DFT results

Crystal; Symmetry; Case; Theory; Remark; Result; measured
PdCoRu₂W₂Si₆; Fmm2; -; r²SCAN; -; "density 8.186 g/cm³; mean distance to the nearest neighbour 2.392 Å; lattice constant a 8.006 Å; lattice constant b 8.126 Å; lattice constant c 11.27 Å; mean distance from Co to its 8 nearest neighbours 2.367 Å"; -
C15 Cr₂Nb; Fd-3m; substitutional Cu impurity at the Cr site, sublattice concentration 1/16; HISS; doubtful: the average over energy may be far from the value at the Fermi level itself, and can even change the other way; density of states within about 0.4 eV of the Fermi level 0.496 states/eV per atom; -
Cu₂Rb₂STe; Amm2; neutral vacancy on the Rb sublattice (next to 4 Cu, 4 S and 1 Te), supercell size: 36 atoms, reference: pure elements; r²SCAN; -; formation energy 2.70 eV; -
tetragonal VLaO₄; I4₁/amd; -; LDA; -; "calculated widest gap near the Fermi level 2.978 eV; calculated gap between filled and empty levels 2.978 eV"; VLaO4 (monoclinic monazite, P21/c): band gap 3.5 eV (powder)
Al₃Ga₄N₇; Cm; -; HSE06; -; formation energy -0.95 eV/atom; -
PdMgSrSi₂; I-4m2; -; LDA; -; calculated band gap 0.00 eV; -
Rh₆VTa; P4/mmm; substitutional Ti impurity at the Ta site, sublattice concentration 1/4; r2SCAN+D3(BJ)-ATM; -; density of states within about 0.4 eV of the Fermi level 0.606 states/eV per atom; -
Ga₄Mo₃; Immm; -; r²SCAN; -; density of states within about 0.4 eV of the Fermi level 0.531 states/eV per atom; -
Zn₂CdMg₂O₅; I-4m2; substitutional Li impurity at the Cd site, sublattice concentration 1/5; PBEsol; doubtful; "net spin moment of the cell 0.262 μB; largest spin moment on one atom 0.030 μB"; -
Al₂GaLa₅; I4/mcm; neutral vacancy on the Al sublattice, 32-site supercell; vdW-DF2; -; density of states within about 0.4 eV of the Fermi level 1.198 states/eV per atom; -
AgRhP₂O₈; C2/m; -; PBEsol; -; magnetic moment 0.00 μB/atom; -
HfSnSe2Te2; C2/m; (010) surface, 7.7 Å film; r²SCAN; -; electron affinity 5.27 eV; -
NaCl-type SnSe; -; substitutional Ti impurity at the Sn site, sublattice concentration 1/16; r²SCAN; -; "net spin moment of the cell 1.942 μB; largest spin moment on one atom 1.539 μB"; -
Ti₃Mn₂O₈; C2/m; -; SOGGA; not the ground state; electron effective mass 1.24 m_e; -
A-type Y2O3; P-3m1; Mo substituting for Y, 1 in 12; r²SCAN; -; net spin moment of the cell 3.002 μB; -
Y5Te; P4/mmm; Br substituting for Te, 1 in 4; PBEsol; -; density of states within about 0.4 eV of the Fermi level 1.309 states/eV per atom; -